Computed values

Calculations on Ba4S3O in #12 with PET-MAD-S 1.6 (machine-learned potential) yield a cell volume per atom of 29.3 Å^3/atom.

Calculations on Zr2CO in #123 with DFT (PBEsol) yield a cell volume per atom of 12.2 Å^3/atom.

With r2SCAN meta-GGA, we obtain for NaLi2Se8S in #44 a cell volume per atom of 24.3 Å^3/atom.

Calculations on LuRu2B2 in I4/mmm with OFR2 yield a cell volume per atom of 14.0 Å^3/atom.

Calculations on Pb3SnO6 (lead tin oxide) in #148 (3 GPa) with PBEsol0 yield a cell volume per atom of 13.6 Å^3/atom.

Calculations on Be2F3I in #8 with PET-MAD-S 1.6+D3(BJ) (machine-learned potential) yield a cell volume per atom of 18.9 Å^3/atom.

Calculations on the La-Cd-In compound La6Cd3In in #25 with HSE06 hybrid DFT yield a cell volume per atom of 32.3 Å^3/atom.

Calculations on Li2MgSnSe4 (lithium magnesium tin selenide) in #10 with HISS yield a cell volume per atom of 20.7 Å^3/atom.

With DFT (PBEsol), we obtain for Ta2Mo2CN in Pm a cell volume per atom of 12.8 Å^3/atom.

Calculations on ordered Ga0.4Al0.6As0.6Sb0.4 in #44 (biaxial ε∥ = +1.5%, (001) plane) with MACE-MPA-0+D3(BJ) (machine-learned potential) yield a cell volume per atom of 25.3 Å^3/atom.

With r2SCAN+rVV10, we obtain for YOI in Pmmn a cell volume per atom of 26.7 Å^3/atom.

With PET-MAD-S 1.6 (machine-learned potential), we obtain for Mg2Sn2P3As in C2 (+0.75% biaxial strain in the (001) plane) a cell volume per atom of 26.0 Å^3/atom.

Calculations on the Pt-Al compound Pt3Al in #221 (uniaxially strained by -2.25% along [111]) with r2SCAN+SOC yield a cell volume per atom of 14.6 Å^3/atom.

Calculations on ordered In0.5Ga0.5Se0.75Te0.25 in #160 with SCAN+rVV10 yield a cell volume per atom of 28.5 Å^3/atom.

With PET-OMat-S (machine-learned potential), we obtain for ordered Zn0.25Mg0.75S0.75Se0.25 in #160 a cell volume per atom of 23.3 Å^3/atom.

Calculations on the Mg-Rh-Cu compound MgRhCu2 in #123 with PET-OMat-S (machine-learned potential) yield a cell volume per atom of 13.6 Å^3/atom.

With DFT-LDA, we obtain for ordered In0.25Ga0.5Al0.25P in #12 a cell volume per atom of 17.2 Å^3/atom.

Calculations on CsSbO2 in C2/c with AM05 yield a cell volume per atom of 24.3 Å^3/atom.

Calculations on ZrS2 in P63mc with r2SCAN+D3(BJ) yield a cell volume per atom of 23.0 Å^3/atom.

Calculations on RbCaH2F in #123 (uniaxially strained by +1.6% along [100]) with r2SCAN+D4 yield a cell volume per atom of 18.1 Å^3/atom.

Calculations on the Y-Pd-Au compound YPd3Au2 in #65 with MS-PBEl yield a cell volume per atom of 18.5 Å^3/atom.

Calculations on MgSbSe2Br in C2/m with PET-OMat-S (machine-learned potential) yield a cell volume per atom of 27.4 Å^3/atom.

Calculations on B7P2As3Sb2 in #160 with GFN1-xTB (tight binding) yield a cell volume per atom of 13.7 Å^3/atom.

When MoCo2B4 (Immm) is measured, the volume is 8.34 Å³/atom (diffraction). With r2SCAN meta-GGA, we obtain for MoCo2B4 in Immm a cell volume per atom of 8.1 Å^3/atom.